First-principles data

Br1 Cl1 Ge3 S2 (#8); GGA-PBEsol; volume: 24 Å³ per atom
V3Zn6Al2Ga (C2/m), -0.75% biaxial strain in the (001) plane; GGA-PBEsol; volume: 13 Å³ per atom
Ag1 Cs1 F6 Pb1 (#149); optB88-vdW; volume: 23 Å³ per atom
NiAs-type SnCu; HISS; volume: 19 Å³ per atom; vs measured: volume 19.33 Å³/atom (diffraction)
Mg2SeTe (R3m), -3.6% biaxial strain in the (0001) plane; r2SCAN meta-GGA; volume: 28 Å³ per atom
As1 Be1 Cs2 P1 Rb2 (#160), +2.25% (0001) biaxial strain; r2SCAN+D3(BJ)-ATM; volume: 40 Å³ per atom
Ga3AlAsN3 (Pm); GGA-PBEsol; volume: 14 Å³ per atom
GaB4P4Sb (Imm2); optPBE-vdW; volume: 15 Å³ per atom
S3 Se1 Te2 Zr3 (#157); rVV10; volume: 27 Å³ per atom
Ge1 Ni1 Sn1 (#216); LAK; volume: 19 Å³ per atom
Cs2TaOBr5 (I4mm); DFT-LDA; volume: 30 Å³ per atom
Cl6 Ge1 K1 Li1 (#216); HSE06 hybrid DFT; volume: 26 Å³ per atom
Al1 Co2 Rh1 (#123); PET-OMat-S (machine-learned potential); volume: 13 Å³ per atom
Zn2Hg2SeTe3 (P3m1); DFT-LDA; volume: 29 Å³ per atom
LiCuAl2O4 (R-3m), 1 + 1 superlattice; r2SCAN meta-GGA; volume: 10 Å³ per atom
C1 Si2 Sn5 (#156); r2SCAN+SOC; volume: 26 Å³ per atom
Mo1 S5 Se3 W3 (#156), under uniaxial strain of -0.8% in the [112̄0] direction; r2SCAN+D3(BJ); volume: 19 Å³ per atom
Mg1 Na2 Se4 Si1 (#121); HSE06 hybrid DFT; volume: 23 Å³ per atom
Li1 Na1 O4 Te1 (#82), under uniaxial strain of +2.4% in the [110] direction; PET-OMAD-S (machine-learned potential); volume: 17 Å³ per atom
As1 B2 P1 (#26); PBEsol+D3(BJ); volume: 12 Å³ per atom
Co1 P2 Ru1 Ti1 (#119); MS1; volume: 13 Å³ per atom
Al1 In2 N5 Sc2 (#160); r2SCAN meta-GGA; volume: 11 Å³ per atom
CdHgSeTe (Pm), +1.6% uniaxial strain along [001]; N12; volume: 32 Å³ per atom
Hf2InC (R3m); MACE-MPA-0 (machine-learned potential); volume: 18 Å³ per atom